Simulation summary

Within hybrid DFT (HSE06), CaLi2GeO4 in #121 is found to have a volume of 10.9 A^3/atom. As measured, it has a volume of 10.89 Å³/atom (diffraction).

orthorhombic SiS2 was studied in r2SCAN+rVV10, where its volume equals 24.3 A^3/atom. Experiment gives it a volume of 24.65 Å³/atom (diffraction).